Computed values

MgZnO2 [P3m1], -1.5% biaxial strain in the (0001) plane by HSE06@PBE -> calculated E_gap 3.60 eV; vs measured: Mg0.5Zn0.5O (alloy): band gap = 4.5 eV (film)
MoWSe₄ [#187], same cell size and shape as WMoS₄ by HSE06@PBE -> calculated E_gap 0.97 eV; vs measured: Mo0.5W0.5Se2 (monolayer, P63/mmc): optical gap = 1.57 eV (monolayer, 300 K, photoluminescence)
Sc₅InN₆ [#164] by r2SCAN -> calculated E_gap 0.67 eV
Al3InSb2As2 [Pmm2] by HSE06 -> calculated E_gap 1.15 eV